Calculations on MgHg2SSe2 (space group #156) with PBEsol yield a volume of 21 Å^3/atom.

Calculations on Co2Ag2Ir3 (space group Cm) (+0.8% biaxial strain in the (001) plane) with PBEsol yield a magnetization M of 0.6 μB per atom.

Calculations on Mg4RhNi2Ag (space group #166) with HSE06 yield a computed band gap of 0.0 eV.

With HSE06, we obtain for CaH2F4 (space group #70) a formation energy from the elements of -2.7 eV per atom.

Calculations on Ga3AlP2SbAs (space group P1) (at 4 GPa) with PET-MAD-S 1.6+D3(BJ) (machine-learned potential) yield a volume of 21 Å^3/atom.

With PET-OMat-S (machine-learned potential), we obtain for RbCoCrF6 (space group #149) a min. optical phonon freq. at Γ (imag. as negative) of 74.02 cm^-1.

Calculations on PbSnMgTe3 (space group #5) with HSE06 yield a median ħω of optical transitions of 2.784 eV.

With HSE06, we obtain for FeCo3Pd4Ni6 (space group #6) (remark: doubtful: the cell isn't fully relaxed) a volume of 13 Å^3/atom.

With MGGAC, we obtain for Mn2Ga2Si (space group #164) an average DOS within approximately ±0.2 eV of the Fermi level of 0.459 states/eV per atom, a spin polarisation in the vicinity of the Fermi level of -36.77 % and a largest on-site spin moment of 2.524 μ_B.

Calculations on Ta3Co4Ge4 (space group Immm) with BEEF-vdW yield an average DOS within approximately ±0.4 eV of the Fermi level of 0.636 states/eV per atom.

Calculations on Pt3TeSe5 (space group #146) with r2SCAN+D3(BJ) yield an average DOS within approximately ±0.2 eV of the Fermi level of 0.213 states/eV per atom.

Calculations on Cu3ZnAl2 (space group #71) with TM (remark: doubtful: it includes the strain energy of another functional's geometry) yield a formation energy from the elements of -0.2 eV per atom.

With r2SCAN, we obtain for MnFeGe2 (space group P4/mmm) (on the lattice of MnFeSi2) a compression modulus of 336 GPa.

With r2SCAN, we obtain for Ti4B2SnPb (space group P2/m) an average DOS within approximately ±0.2 eV of the Fermi level of 0.340 states/eV per atom.

With r2SCAN, we obtain for LuYAsSb (space group R3m) an average DOS within approximately ±0.2 eV of the Fermi level of 0.115 states/eV per atom, a G_Hill of 49.36 GPa, an isotropic Young's modulus in the Voigt–Reuss–Hill (VRH) scheme of 121.0 GPa, a single-crystal elastic constant C11 of 133.1 GPa, a single-crystal elastic constant C12 of 35.71 GPa and a single-crystal elastic constant C13 of 49.78 GPa.

Calculations on La4GeAsTe2 (space group #10) (ε_biax = +1% in the (010) plane) with r2SCAN yield a volume of 33 Å^3/atom.

Calculations on MoIrCo3Ni3 (space group #115) with r2SCAN yield a magnetization M of 0.9 μB per atom.

Calculations on Ti3SnO8 (space group P2) (-0.75% uniaxial strain along [100]) with GFN1-xTB (tight binding) yield a conduction-band effective mass of 2.47 m0.

With r2SCAN+D3(BJ), we obtain for C6H9N5Pd (space group #2) (remark: doubtful) a hole effective mass (harmonic mean over directions) of 4.188 m0.

Calculations on VSn (space group #198) (lattice fixed to that of VGe) with PBEsol yield a compression modulus of 326 GPa.

With r2SCAN+rVV10, we obtain for Au4In (space group Imma) (on the lattice of Pt4In) (remark: doubtful) an average DOS within approximately ±0.2 eV of the Fermi level of 0.285 states/eV per atom.

Calculations on Ni5Pd (space group #123) (non-spin-polarized) with r2SCAN yield a volume of 11 Å^3/atom.

Calculations on Mn2GeSe4 (space group I-42m) (-0.8% uniaxial strain along [001]) with HSE06 yield a computed band gap of 2.0 eV.

With r2SCAN+D3(BJ), we obtain for C3H6N8O (space group #14) a volume of 9 Å^3/atom. In experiments on it, the volume is 9.62 Å³/atom (116 K, diffraction).

With PBEsol, we obtain for Sn3Bi2Se3Te3 (space group #12) (ε_biax = +1% in the (010) plane) an average DOS within approximately ±0.4 eV of the Fermi level of 0.310 states/eV per atom, an elastic strain energy of 1.936 meV/atom and a mean in-plane normal stress in the tension-positive convention of 1.062 GPa.

Calculations on GaAl5As6 (space group #25) (ε_biax = +1.2% in the (001) plane) with HSE06@PBE yield a computed band gap of 1.9 eV.

Calculations on TiSeS4 (space group P2/m) (-3.6% biaxial strain in the (100) plane) with r2SCAN0 yield a computed band gap of 1.7 eV.

Calculations on cubic Laves phase TaCo2 with HSE06 yield a magnetization M of 1.7 μB per atom.

With r2SCAN, we obtain for Tl2FeSnTe4 (space group #121) a magnetization M of 0.0 μB per atom.

Calculations on CrRu2Rh6 (space group #12) with PBEsol yield a Debye characteristic temperature from elastic data of 503.0 K.

With rVV10, we obtain for C4H9NO2Se (space group #2) a volume of 9 Å^3/atom.

Calculations on Cu4CoSn2S7 (space group #5) with rSCAN (remark: not the ground state) yield a magnetization M of 0.2 μB per atom.